Simulation summary

Calculations on GdCuSi [P6<sub>3</sub>/mmc] with PBEsol yield an atomic volume of 18.4 Å³ per atom.
Calculations on plutonium diselenide (PuSe<sub>2</sub>) [P4/nmm] (+1.5% biaxial strain in the (001) plane) with PBEsol yield an atomic volume of 22.4 Å³ per atom.
Calculations on POCl<sub>3</sub> [Pmn2<sub>1</sub>] (at 3 GPa) with r²SCAN+D3(BJ) yield an atomic volume of 22.3 Å³ per atom.
Calculations on K<sub>2</sub>AgCl [Cmcm] with r2SCAN yield an atomic volume of 33.9 Å³ per atom.
With PBEsol, we obtain for SrRhF<sub>6</sub> [R-3m] an atomic volume of 13.0 Å³ per atom.
With PET-OMat-S+D3(BJ) (machine-learned potential), we obtain for C<sub>6</sub>H<sub>16</sub>CoN<sub>10</sub>O<sub>8</sub> [P-1] (+3.6% biaxial strain in the (001) plane) an atomic volume of 9.1 Å³ per atom. When unstrained C6H16CoN10O8 (P-1) is measured, the volume is 8.76 Å³/atom (193 K, diffraction).
Calculations on SmIr<sub>3</sub>B [Pm-3m] with PBEsol yield an atomic volume of 14.9 Å³ per atom.
Calculations on TiVO<sub>3</sub> [R3c] with MACE-MPA-0 (machine-learned potential) yield an atomic volume of 10.9 Å³ per atom.
With PET-OMat-S (machine-learned potential), we obtain for NaPrRuH<sub>6</sub> [P4<sub>2</sub>/mmc] an atomic volume of 10.7 Å³ per atom.
Calculations on Ti<sub>3</sub>Fe<sub>4</sub>In [P4/mmm] with PBEsol yield an atomic volume of 12.9 Å³ per atom.
With MACE-MPA-0 (machine-learned potential), we obtain for PrMo<sub>2</sub>Si<sub>2</sub>C [P4/mmm] (-1.5% biaxial strain in the (001) plane) an atomic volume of 16.1 Å³ per atom. Measurements on unstrained PrMo2Si2C (P4/mmm) find a volume of 16.01 Å³/atom (295 K, diffraction).
With r²SCAN+rVV10, we obtain for Zr<sub>3</sub>S<sub>5</sub>Se [R3] an atomic volume of 23.4 Å³ per atom.